First-principles data

ilmenite NbNaO3 by PBE → isotropic shear modulus μ (Hill approximation) 38.28 GPa, Young's modulus E in the Hill approximation 98.61 GPa, c11 192.3 GPa, c12 91.62 GPa, c13 27.25 GPa
Pd5CoBr2, free-standing 2D crystal by PBE → electronic density of states near the Fermi level (within about 0.2 eV) 1.123 states/eV per atom, spin polarization near E_F -48.78 %, max. atomic spin moment m_s 2.276 μB
YSc4InN6 (C2) by PBE → volume per atom 12.3 Å³ per atom
Si2N2O (Cmc21), -2.4% uniaxial strain along [010] by PBE → volume per atom 12.0 Å³ per atom; vs lab value: unstrained Si2N2O (Cmc21): volume 11.76 Å³/atom (diffraction)